| Crystal | Symmetry | System | Theory | Remark | Result | measured |
|---|---|---|---|---|---|---|
| TaNb5C6 | C2/m | - | r2SCAN | - | shear modulus 217 GPa; Young's modulus 530 GPa | - |
| HfSiO4 | I41/amd | (100) surface plane | r2SCAN | - | ionization potential 7.79 eV | - |
| MgZn2Se3 | Cc | - | derived from HSE06, and from the study of doping limits (r2SCAN, against HSE06's band edges) | - | span between the two doping limits 3.05 eV | - |
| ordered AlSb0.5P0.5 | P-4m2 | - | r2SCAN | - | density 3.49 g/cm³; energy above competing phases 78 meV/atom | - |
| Zn2SeS | P-4m2 | - | HSE06 | - | energy of formation -0.91 eV per atom | - |
| Er5In2Sb2 | Cmce | - | r2SCAN+rVV10 | 4f moments left out; the magnetic order is undecided | largest atomic moment 0.08 μB; magnetisation 0.04 T; size of the spin polarisation at Fermi level 46 %; lead of parallel spins over the best other order 2 meV per magnetic atom | - |
| Be7HgSi8As4P12 | P1 | carriers: electrons | HSE06 | - | electron mass in HSE06, in the lightest direction 0.33 mₑ; electron mass in HSE06, in the heaviest direction 0.77 mₑ; assured density-of-states mass of the electrons in HSE06 0.55 mₑ; complexity factor of the electrons in HSE06 1.4; assured complexity factor of the electrons in HSE06 1.4; least vertical distance from the electrons' band to the next, near its edge, in HSE06 0.02 eV | - |
| Ca2ZnS3 | Cc | - | r2SCAN+rVV10 | - | density-of-states mass of the electrons 0.77 mₑ; density-of-states mass of the holes 0.97 mₑ; electrons' least distance to the next band, among the states near their edge 0.04 eV; electron mass in the lightest direction 0.39 mₑ; electron mass in the heaviest direction 1.42 mₑ; distance from the electrons' edge to the other spin's 0.00 eV | - |
| Al32AsN31 | P-43m | - | r2SCAN | - | bulk modulus 202 GPa | - |
| Pd5SnSe2 | I4/mmm | - | r2SCAN | - | bulk modulus 40 GPa | - |
| tetragonal zircon BiVO4 | I41/amd | - | r2SCAN | - | depth of the self-trapped electron's level 1.04 eV; electron self-trapping energy 0.47 eV | - |
| Ba3Sn2P4 | P21/c | - | r2SCAN | - | volume 31.4 Å³ per atom | volume = 30.63 Å³/atom (diffraction) |
| CaZr2Ir2 | I4/mmm | (103) surface plane | r2SCAN | - | surface energy 1.31 J/m² | - |
| ScMoO4 | P-1 | - | r2SCANh | - | calculated least direct gap 1.77 eV; density 4.99 g/cm³; energy above competing phases 51 meV/atom | - |
| CaPbTi2O6 | Amm2 | - | r2SCAN+U | - | bulk modulus 90 GPa | - |
| Sr4Ga6O12Te | I-43m | - | r2SCAN | - | volume 19.3 Å³ per atom | - |
| Pd4InSb | Pnma | (111) surface plane | r2SCAN | - | surface energy 1.00 J/m² | - |
| Co3Sn4 | C2/m | - | r2SCAN | - | bulk modulus 99 GPa | - |
| KAu31S16 | R-3m | - | B3LYP | - | calculated band gap 3.02 eV | - |
| MgAgSb | F-43m | - | r2SCANh | - | density 6.15 g/cm³; energy above competing phases 13 meV/atom | - |
| Sr16AgCo7Te8O48 | P-1 | - | r2SCAN+U | - | bulk modulus 136 GPa | - |
| ZnCo15(CO3)16 | R-3 | - | r2SCAN+U | - | shear modulus 61 GPa; Young's modulus 159 GPa | - |
| Ca2ZnN2 | I4/mmm | - | HSE06 | - | calculated least direct gap 1.95 eV; density 3.59 g/cm³; energy above competing phases -97 meV/atom | smallest direct gap = 1.9 eV (crystalline Ca2ZnN2, powder) |
| LaMg10Pd2 | Fmmm | - | r2SCAN | - | bulk modulus 49 GPa | - |
| Mg2HgZn2Se5 | C2 | - | DD-r2SCANH with spin-orbit coupling | - | excess of the least direct gap over the band gap by DD-r2SCANH 0.00 eV | - |
| ScTeSe4 | C2/m | - | optB86b-vdW | - | exfoliation energy 25.2 meV/Å² | - |
| η-Mn3N2 | I4/mmm | - | r2SCAN+U | - | density 5.61 g/cm³; energy above competing phases -71 meV/atom; states at Fermi level 0.15 per eV per atom | - |
| BaAg2SnS4 | P3121 | - | r2SCAN | - | net moment 0.00 μB per atom | - |
| Sb3AsS6 | Pmc21 | - | G0W0 with spin-orbit coupling | - | calculated band gap 1.48 eV | - |
| Zr2Fe3Ni4 | C2/m | (20-1) surface plane | r2SCAN | - | work function 3.93 eV | - |
| C6H8N4S | P21/c | (001) surface plane | r2SCAN+rVV10 | - | surface energy 0.14 J/m² | - |
| Mg2PdAl3 | R-3m | - | r2SCAN | - | density 3.81 g/cm³; energy above competing phases 36 meV/atom; cohesive energy 3.42 eV/atom; states at Fermi level 0.34 per eV per atom | - |